Simulation summary

DFT (PBEsol) run on antifluorite magnesium stannide finished: mass density = 3.639 g/cm³, mean nearest-neighbour distance = 2.916 Å, cell parameter a = 6.735 Å, ⟨d⟩ from the Sn site to its 8 NNs = 2.916 Å; vs lab value: density = 3.57 g/cm³ (antifluorite), a = 6.765 Å (cubic antifluorite, 300 K, powder X-ray diffraction)
DFT (PBE) run on C₄HfSiTa₆ (P-6m2) finished: mass density = 13.52 g/cm³, mean nearest-neighbour distance = 2.320 Å, cell parameter a = 3.146 Å, lattice constant c = 19.21 Å, ⟨d⟩ from the Hf site to its 12 NNs = 3.135 Å
DFT (PBEsol) run on lead tin selenide (PbSn₃Se₈) (Cmmm) finished: mass density = 5.869 g/cm³, mean nearest-neighbour distance = 2.682 Å, cell parameter a = 9.091 Å, lattice constant b = 9.176 Å, lattice constant c = 8.106 Å, ⟨d⟩ from the Se site to its 3 NNs = 2.728 Å
DFT (PBE) run on cubic perovskite barium iridate finished: mass density = 9.224 g/cm³, mean nearest-neighbour distance = 2.210 Å, cell parameter a = 4.081 Å, ⟨d⟩ from the Ir site to its 6 NNs = 2.040 Å; vs lab value: a = 4.101 Å (diffraction); BaIrO3 (9R, C2/m): density = 8.84 g/cm³ (crystallographic density)
DFT (PBE) run on AsILi₄ (I4/mmm) finished: mass density = 2.803 g/cm³, mean nearest-neighbour distance = 2.834 Å, cell parameter a = 6.046 Å, lattice constant c = 7.443 Å, ⟨d⟩ from the Li site to its 8 NNs = 2.928 Å
DFT (LDA) run on strontia (P6₃/mmc), P63/mmc starting geometry finished: mass density = 4.442 g/cm³, mean nearest-neighbour distance = 2.427 Å, cell parameter a = 4.203 Å, lattice constant c = 5.064 Å, minimum nearest-neighbour distance for Sr = 2.427 Å; vs lab value: SrO (rock salt, Fm-3m): density = 5.009 g/cm³ (298 K, X-ray density)
DFT (PBEsol) run on HfO₈SiSn₂ (Cmm2) finished: mass density = 7.124 g/cm³, mean nearest-neighbour distance = 1.912 Å, cell parameter a = 6.561 Å, lattice constant b = 6.581 Å, lattice constant c = 6.175 Å, ⟨d⟩ from the Hf site to its 6 NNs = 2.068 Å
DFT (r2SCAN) run on intermetallic TaRu₃ (Pm-3m), uniaxial strain ∥ [110]: +0.5% finished: mass density = 13.77 g/cm³, first-shell Ru bond distance (max.) = 2.755 Å